Ba3Ho4O9 (R3): calculated and measured properties

Volume. In the lab it is 16.86 Å³/atom (diffraction). Calculations give 16.77 Å³/atom with r²SCAN, 16.72 Å³/atom with HSE06 and 16.44 Å³/atom with GGA-PBEsol.